First-principles data

mTASK run on As2SSe2 in C2/m, monoclinic, pressurized to 0.5 GPa finished: calculated E_g^dir = 1.293 eV
r2SCAN+D3(BJ) run on C24H20O4 in P21/c (remark: doubtful: two programs disagree under rVV10) finished: lattice parameter a = 11.99 Å, lattice parameter b = 4.924 Å; vs observed: a = 9.172, b = 6.048, c = 9.545 Å (290 K, synchrotron powder XRD, on the paper's own axes)
HSE06 run on Pb2RuBiO6 in Fm-3m, cubic, keeping the Ba2RuBiO6 lattice finished: calculated energy band gap = 0.99 eV
PBEsol run on Ag5Se2Cl in C2/m, monoclinic, under biaxial strain of +2.4% in the (001) plane, other dimensions fixed (remark: doubtful: it relaxed to a cell whose proportions differ from the given one's by over 8%) finished: reciprocal of the direction-averaged inverse hole effective mass = 0.587 mₑ, energy difference ΔE with respect to the unstrained lattice = 9.375 meV/atom, direction-averaged in-plane stress σ_ip (positive for tension) = 2.980 GPa
PBEsol+DMFT run on Co5CuAl4 in P4/mmm, tetragonal, pressurized to 2.5 GPa finished: highest long-lived on-site d-electron moment in the paramagnetic (PM) phase = 0.358 Bohr magnetons, largest equal-time local magnetic moment of any d shell = 1.417 Bohr magnetons, effective mass enhancement = 1.581
HSE06 run on Cs2YbBrCl3 in C2/m, monoclinic (remark: 4f levels left out) finished: calculated energy band gap = 6.05 eV
PBEsol run on In4GaP4Sb in Imm2 (remark: doubtful: the gap is so narrow that the bands may be crossed or inverted) finished: calculated energy band gap = 0.04 eV
LDA run on Ni5ZnAl2 in Cmmm, orthorhombic finished: density of states within about 0.2 eV of the Fermi energy = 0.288 states/eV per atom
r2SCAN run on SrCoPdO6 in P-31m, trigonal, under uniaxial strain of -1% in the [0001] direction (remark: doubtful: two programs disagree under PBEsol) finished: density of states within about 0.4 eV of the Fermi energy = 0.618 states/eV per atom, spin polarization ratio near the Fermi energy = -29.70 %
PBEsol run on La3FeSn in P4mm, tetragonal finished: density of states within about 0.2 eV of the Fermi energy = 0.525 states/eV per atom
MACE-MPA-0 (machine-learned potential) run on HfNb5AlN7 in I4mm, tetragonal finished: volume = 10.9 Å3/atom
PET-OMat-S (machine-learned potential) run on Hf3Si2 in P4/mbm, tetragonal (remark: without LO-TO splitting) finished: highest phonon wavenumber at q = 0 (without LO–TO splitting) = 404 cm^-1
HSE06 run on YInGaN3 in Imm2 finished: calculated E_g^dir = 1.793 eV
r2SCAN run on YBiTe in P4/nmm, tetragonal finished: volume = 30.0 Å3/atom
DD-PBE0 run on MgSnH6 in R-3 finished: calculated energy band gap = 2.23 eV
r2SCAN run on Ca3Ag2Ga in P4/mmm, tetragonal, biaxially strained by +2% in the (100) plane finished: c lattice constant = 11.59 Å, D_calc = 4.406 g/cm³, average nearest-neighbor distance ⟨d_NN⟩ = 3.209 Å, minimum first-shell distance around Ag = 3.221 Å, largest Ag–ligand distance in the first coordination shell = 3.224 Å, ε_⊥ (normal to the (100) plane) = -1.101 %
MACE-MPA-0 (machine-learned potential) run on MnAu6Li in C2/m, monoclinic finished: volume = 17.2 Å3/atom
PBEsol run on NaAgSe in Cmme, orthorhombic, keeping the NaAgS lattice finished: calculated energy band gap = 1.91 eV
SCAN run on La3B2C2N2 in C2/m (remark: doubtful: it includes the strain energy of another functional's geometry) finished: formation energy = -0.97 eV atom⁻¹
PET-OMAD-S (machine-learned potential) run on YPd5Se in P4/mmm, tetragonal, under uniaxial strain of +3% in the [001] direction finished: volume = 17.0 Å3/atom
r2SCAN run on ordered CdSe0.75Te0.25 in Cm, monoclinic, biaxially strained by -1.2% in the (100) plane finished: lattice parameter a = 16.41 Å, lattice parameter b = 4.368 Å, c lattice constant = 7.544 Å, D_calc = 5.628 g/cm³, average nearest-neighbor distance ⟨d_NN⟩ = 2.671 Å, minimum first-shell distance around Se = 2.648 Å
r2SCAN run on ordered FeCo2Si1.5Ge0.5 in Pmm2, orthorhombic, under uniaxial strain of +1% in the [001] direction finished: density of states within about 0.2 eV of the Fermi energy = 0.593 states/eV per atom, spin polarization ratio near the Fermi energy = -26.11 %, highest spin moment of any atom = 2.568 Bohr magnetons
rVV10 run on C22H10Cl4N2 in P-1, triclinic, pressurized to 3 GPa finished: electron effective mass m* = 1.28 mₑ
r2SCAN run on ordered Ta0.5Nb0.5Mo in Pmmm, orthorhombic (remark: without LO-TO splitting) finished: highest phonon wavenumber at q = 0 (without LO–TO splitting) = 256 cm^-1